Computed values

When bulk PbTe (rocksalt, Fm-3m) is measured, the smallest direct gap is 0.32 eV (300 K). At the WC level, the (001) face of rock salt lead monotelluride in Fm-3m (slab thickness = 12.9 Å) (remark: doubtful: the k-points may have missed a band edge, or a crossing of bands) shows a theoretical minimum direct band gap of 1.221 eV.
According to GGA-PBEsol, the (100) surface of beta-Ga2O3 in C2/m (17.9 Å film) has a valence band maximum below the vacuum level of 7.07 eV.
According to r²SCAN, the Co_Ni (q = 0) defect in CoNiSi4 in R-3m (48 atoms/cell) has an average DOS within approximately ±0.4 eV of the Fermi level of 0.196 states/eV per atom.
According to MACE-MPA-0 (machine-learned potential), CoPtSi2 in Pmn2_1 has a minimum optical phonon frequency ω_min at the Γ point (imaginary modes negative) of 71.04 1/cm.
In the lab, GaAlO3 (alloy, R-3c) shows a band gap of 6.45 eV (film, XPS energy-loss onset). At the GGA-PBE level, the (10-11) surface of GaAlO3 in R-3 (8.1 Å film) shows a theoretical VBM–CBM gap of 2.83 eV.
At the GGA-PBE level, a (110)-oriented slab of ruthenium monoaluminide (RuAl) (t ≈ 11 Å, outermost Al atoms replaced with Si) shows a vacuum work function of 4.75 eV.
At the GGA-PBE level, the (010) surface of SiGe in Amm2 (5.9 Å film, hydrogen-capped) shows a film thickness t between the outermost non-hydrogen atom centers of 3.941 Å and a minimum pair distance r_min (H atoms omitted) of 2.359 Å.
According to PBE+D3(BJ), InSbTe3 in R3m has an E_f of -0.19 eV/atom.
Experiment gives SnS (Pnma) an ionisation energy of 4.71 eV (single crystal, 300 K, XPS). At the HSE06@PBE level, the (010) face of herzenbergite (stannous sulfide) (slab thickness = 8.0 Å) shows a valence band maximum below the vacuum level of 5.45 eV.
According to MS2, TaCrN2 in P-6m2 has a magnetic moment per atom of 0.24 μB per atom.
Measurements on W0.5Mo0.5Se2 (monolayer, P63/mmc) find an optical gap of 1.63 eV (monolayer, 12 K, photoluminescence). At the HSE level, ordered W0.5Mo0.5Se2 in Pmmn shows a theoretical VBM–CBM gap of 1.28 eV.
At the GGA-PBE level, the (11-20) face of TiMoN2 in P6_3/mmc (slab thickness = 7.2 Å) shows a mean NN distance of 2.033 Å, a film thickness (nucleus to nucleus) of 5.660 Å and a shortest interatomic distance of 1.933 Å.